Calculated properties

| formula | space group | case | method | remark | result | observed |
|---|---|---|---|---|---|---|
| Au3 Hf2 Pd1 | P4mm, tetragonal | - | DFT (r2SCAN) | - | electronic DOS in a window of about ±0.4 eV centered on the Fermi energy 0.275 states/eV per atom | - |
| O8 Sn1 Zr3 | P4̄3m, cubic | - | TM | - | V/N 11.3 A^3/atom | - |
| Nb2Al3 | C2/m | - | DFT (LDA) | doubtful: it includes the strain energy of another functional's geometry | formation energy -0.28 eV/atom | - |
| Ni1 O5 Ti2 | Cmcm, orthorhombic | N at the O position (N_O) (next to 1 Ni and 3 Ti), sublattice concentration 1/30 | hybrid DFT (HSE06) | doubtful | calculated maximum gap around the Fermi energy 1.851 eV | - |
| Te3 V2 | C2/m, monoclinic | - | rVV10 | - | formation energy -0.23 eV/atom | - |
| As1 P2 Y4 | P2₁/m, monoclinic | Lu at the Y position (Lu_Y) (next to 4 P), sublattice concentration 1/16 | hybrid DFT (HSE06) | - | substitution energy E_sub 0.32 eV | - |
| stishovite (SiO₂) | P4₂/mnm, tetragonal | (100)-oriented surface, film thickness 8.4 Å | HSEsol | - | CBM depth below vacuum 3.30 eV | SiO2 (amorphous): electron affinity = 0.9 eV (300 K, approximate) |
| Fe3 Ta2 V1 | R3̄m, rhombohedral | Mn at the vanadium position (Mn_V), sublattice concentration 1/4 | DFT (r2SCAN) | doubtful | a-axis lattice constant 4.883 Å; unit-cell edge length c 11.95 Å; mean distance between the dopant and its 6 nearest neighbours 2.452 Å; change in average atomic volume -0.428 % | - |
| CuCr2O4 | I41/amd | - | hybrid DFT (HSE06) | doubtful | largest atomic spin magnetic moment 2.866 μB | ordered moment = 2.61 μB (for Cr, the total of its ferrimagnetic and antiferromagnetic components, at 2 K, by neutron diffraction, on a powder) |
| scheelite LaNbO₄ | - | - | DD-RSH-CAM | - | calculated maximum gap around the Fermi energy 7.114 eV; calculated HOMO-LUMO energy gap ΔEHL 7.114 eV | LaNbO4 (C2/c): optical gap = 4.35 eV (from a fit that allows for excitons, at an unstated temperature, by diffuse reflectance, on a powder) |
| Au8Ag2InGa | C2/m | - | GAM | - | electronic DOS in a window of about ±0.4 eV centered on the Fermi energy 0.281 states/eV per atom | - |
| Cd2Zn3Se5 | I-4m2 | Au substituting for Zn (site 1 of 2), 1 in 9 | PET-MAD-S 1.6 (machine-learned potential) | - | substitution energy E_sub 2.46 eV | - |
| β-GaS | - | - | rev-vdW-DF2 | - | average electron effective mass 0.18 m_0 | - |
| beta-NaFeO2-type MgSnN₂ | - | - | DFT (PBEsol) | - | V/N 13.9 A^3/atom | - |
| cubic Y₂O₃ | Ia3̄, cubic | P at the O position (P_O), sublattice concentration 1/24 | vdW-DF-C09 | - | calculated HOMO-LUMO energy gap ΔEHL 0.589 eV | - |
| F12 Ni1 Ta2 | P1̄, triclinic | - | r2SCAN+rVV10 | - | magnetic moment per atom 0.13 μB/atom | - |